* CdTlN₃O₆ [R3, rhombohedral]: HSE06 calculated largest spacing between adjacent energy levels near the Fermi level 3.949 eV, calculated highest occupied to lowest unoccupied eigenvalue gap 3.949 eV
* stannite-type Cu₂ZnGeS₄, tin substitutional on sulfur, 6.25% Sn-doped: HISS calculated largest spacing between adjacent energy levels near the Fermi level 0.343 eV; vs measured: undoped Cu2ZnGeS4 (stannite, I-42m): band gap 2.25 eV (300 K, direct)
* Zr4CoP [P4/mcc], Al substituting for Co, 1 in 4: PBEsol+DMFT maximum dynamically screened moment of a d shell in the paramagnetic state 0.165 μB, instantaneous d-shell moment (maximum over sites) 1.467 μB
* LaNiO2 [P4/mmm], Pd substituting for Ni, 1 in 8: r²SCAN electronic DOS in a window of about ±0.4 eV centered on the Fermi energy 0.097 states/eV per atom, spin polarization around the Fermi energy -21.34 %, total spin magnetic moment of the cell 0.251 μB, largest atomic spin magnetic moment 0.971 μB
* Ti12C3ON2 [Cmm2]: r²SCAN Debye temperature Θ_D from the average sound velocity 726.3 K
* NbCo₃ [P3m1, trigonal], neutral cobalt-site vacancy (site 2 of 5), in the cobalt-rich limit, using a cell of 36 atoms: r²SCAN (remark: not the ground state; doubtful) defect formation enthalpy ΔH_f 1.88 eV
* Ta₃Ru [P4/mmm, tetragonal]: PBEsol lattice parameter a 3.185 Å, lattice parameter c 6.496 Å
* Ti2Rh6B [Fm-3m]: PET-OMat-S (machine-learned potential) formation energy -0.69 eV atom⁻¹
* MoCo2 [P63/mmc], (10-10) surface, 4.0 Å film: r²SCAN (remark: doubtful) γ_surf 2.49 J/m^2
* Ga6Al2NP7 [Cm], neutral Al interstitial, 48-atom cell: PBEsol calculated highest occupied to lowest unoccupied eigenvalue gap 0.000 eV
* (110) CaZn surface [Pm3̄m, cubic], 10.2 Å thick film: HSE06 (remark: doubtful: it includes the strain energy of another functional's geometry) γ_surf 0.68 J/m^2
* Au₁₂In₃Bi [Amm2, orthorhombic]: r²SCAN+SOC electronic DOS in a window of about ±0.4 eV centered on the Fermi energy 0.282 states/eV per atom
* (100) CaRhSiN surface [P4/nmm, tetragonal], 7.7 Å thick film: GAM (remark: doubtful) electronic DOS in a window of about ±0.2 eV centered on the Fermi energy 0.275 states/eV per atom
* FeRhCu₂ [I4̄m2, tetragonal]: MACE-MPA-0 (machine-learned potential) second-order elastic constant C44 85.44 GPa, polycrystalline Poisson's ratio ν (Hill average) 0.343, v_L (polycrystal) 5.186 km s⁻¹, speed of sound (shear waves, polycrystal) 2.538 km s⁻¹, Debye temperature Θ_D from the average sound velocity 363.5 K
* GeSiN₂O [Pc, monoclinic], fluorine substitutional on oxygen (next to 1 Ge and 1 Si), sublattice concentration 1/8: r²SCAN substitution energy 1.32 eV
* D022 VPt₃: LDA net magnetic moment μ 0.02 Bohr magnetons per atom; vs measured: saturation moment per atom 0.025 μB (4.2 K, high-field magnetization to 150 kOe)
* Fr₂RbGaF₆ [Fm3̄m, cubic], germanium substitutional on gallium, sublattice concentration 1/4: SCAN+rVV10 total spin magnetic moment of the cell 0.998 μB, largest atomic spin magnetic moment 0.405 μB
* KIO3 [R3], N substituting for O (site 2 of 4), 1 in 24: PBEsol total spin magnetic moment of the cell 1 μB, largest atomic spin magnetic moment 0.571 μB
* Sc4NbCo5 [P4/mmm], (101) surface, 12.1 Å film: r²SCAN+rVV10 electronic DOS in a window of about ±0.2 eV centered on the Fermi energy 0.513 states/eV per atom, spin polarization around the Fermi energy 33.98 %, largest atomic spin magnetic moment 1.974 μB
* (001) ZnInGa surface [C2/m, monoclinic], 11.9 Å thick film: rev-vdW-DF2 (remark: doubtful) electronic DOS in a window of about ±0.2 eV centered on the Fermi energy 0.365 states/eV per atom
* ZrTiIr2Co2Zn2 [P-4m2]: HISS electronic DOS in a window of about ±0.4 eV centered on the Fermi energy 0.088 states/eV per atom
* Au5Al [P-62m], (10-10) surface, 17.2 Å film: HSE12s electron work function 4.74 eV
* ordered Ge₀.₅Si₀.₅O₂ [P4̄2₁m, tetragonal]: LDA (remark: doubtful: it includes the strain energy of another functional's geometry) formation energy -2.58 eV atom⁻¹
* ordered Sn₀.₅Ge₀.₅SSe [P3m1, trigonal], iodine substitutional on selenium (next to 3 Ge), sublattice concentration 1/8: LDA calculated highest occupied to lowest unoccupied eigenvalue gap 0.000 eV